First-principles data

AM05 gives NiH (nickel monohydride) (Fm-3m, #225) a B0 of 224 GPa. Measurements on NiH (Fm-3m) find a bulk modulus of 191 GPa (gamma2, fcc metal lattice with octahedral H (rocksalt), powder, 300 K, x-ray diffraction equation of state). PET-OMAD-S+D3(BJ) (machine-learned potential) gives In2AlSb3 (C222_1, #20) (in the unit cell of Ga2AlSb3) a B0 of 19 GPa. PBEsol gives cubic calcium titanium trioxide (Pm-3m, #221) a B0 of 189 GPa. In the lab, CaTiO3 (Pnma) shows a bulk modulus of 175 GPa (ultrasonic interferometry). PET-MAD-S 1.6+D3(BJ) (machine-learned potential) gives Cs2SnF6 (Fm-3m) a B0 of 19 GPa. PET-OMat-S (machine-learned potential) gives AuYTe2 (P3m1) (remark: doubtful: it relaxed to a cell whose proportions differ from the given one's by over 8%) a B0 of 17 GPa. PET-OMAD-S (machine-learned potential) gives fluorite-type copper dialuminide a B0 of 99 GPa. In experiments on CuAl2 (I4/mcm), the bulk modulus is 117 GPa (powder, equation of state fit). PBEsol predicts that ferrite (elemental iron) has a B0 of 228 GPa. In experiments on Fe (Im-3m), the bulk modulus is 160 GPa (approximate value). Stillinger-Weber (force field) predicts that Hg4Zn4S7Se (P3m1, #156) has a B0 of 81 GPa.